Co8InSiAl6 [Fmmm] (spins alternating (010) planes) was studied in PBEsol, where its density of states within about 0.4 eV of the Fermi energy equals 0.600 states/eV per atom, its maximum atom-resolved spin moment equals 0.014 Bohr magnetons and its E − E(FM start) equals 1.47 meV per Co atom.
Hf2NbVO8F2 [Cm] was studied in MACE-MPA-0 (machine-learned potential) (remark: doubtful: it relaxed to a cell whose proportions differ from the given one's by over 8%), where its volume per atom equals 18 Å3/atom.
Sr₃CaS₄ [#123] was studied in PET-OMat-S+D3(BJ) (machine-learned potential), where its polycrystalline shear modulus in the Voigt-Reuss-Hill approximation equals 35.89 GPa, its Young's modulus (Voigt–Reuss–Hill average) equals 87.77 GPa, its elastic tensor component C11 equals 97.68 GPa, its elastic tensor component C12 equals 43.90 GPa, its elastic tensor component C13 equals 16.49 GPa and its elastic tensor component C33 equals 125.7 GPa.
As measured, unstrained TiPt8 (I4/mmm) has a volume of 14.96 Å³/atom (diffraction). TiPt₈ [#139] (-1% uniaxial strain along [001]) was studied in PBEsol, where its volume per atom equals 15 Å3/atom.
In the lab, NiTa2O6 (P42/mnm) shows an ordered moment of 1.93 μB (for Ni, at 2 K, by neutron diffraction, on a powder). Within mBJ, nickel tantalate [#65] (remark: not the ground state) is found to have a maximum atom-resolved spin moment of 1.802 Bohr magnetons.
Within GW (G0W0@r2SCAN), Ca₂ScO₃F [#129] (on the lattice of Sr2ScO3F) is found to have a theoretical band gap of 4.6 eV.
Mg₅ZnS₂Te₄ [#8] was studied in LDA (remark: doubtful: it includes the strain energy of another functional's geometry), where its ΔEf equals -0.9 eV per atom.
Within rVV10, C₇H₉NO₆S [#2] (at 1 GPa) is found to have a theoretical band gap of 3.0 eV.
Within r2SCAN, Cs₆OTe₂ [#164] (at 0.5 GPa) is found to have a median optical transition energy of 5.441 eV.
W4Te3Se5 [Cm] was studied in r2SCAN+D3(BJ), where its mass density equals 9.310 g cm⁻³, its average distance from each atom to its closest neighbor equals 2.577 Å, its lattice parameter a equals 27.78 Å, its unit-cell edge length b equals 3.385 Å, its c-axis lattice parameter equals 5.845 Å and its cell angle beta (conventional cell) equals 101.0 deg.
Within LAK, HfZr₄N₅ [#139] (+2.4% biaxial strain in the (001) plane, other dimensions held) is found to have a density of states within about 0.2 eV of the Fermi energy of 0.341 states/eV per atom.
La₄PdAg₃ [#25] (+1.5% biaxial strain in the (001) plane) was studied in HSE06, where its volume per atom equals 29 Å3/atom.
Within GW (G0W0@r2SCAN), InGa₃AsPSb₂ [#24] is found to have a theoretical band gap of 0.7 eV.
C2H6N10O2 [P-1] (at 4 GPa) was studied in DD-RSH-CAM, where its theoretical band gap equals 5.7 eV.
HfAuF₆ [#148] was studied in PBEsol (remark: doubtful: it relaxed to a cell whose proportions differ from the given one's by over 8%), where its volume per atom equals 17 Å3/atom.
Within PET-MAD-S 1.6 (machine-learned potential), KF5 [I41/amd] (remark: doubtful: it relaxed to a cell whose proportions differ from the given one's by over 8%) is found to have a lowest zone-centre optic mode frequency (negative when imaginary) of -318.1 1/cm.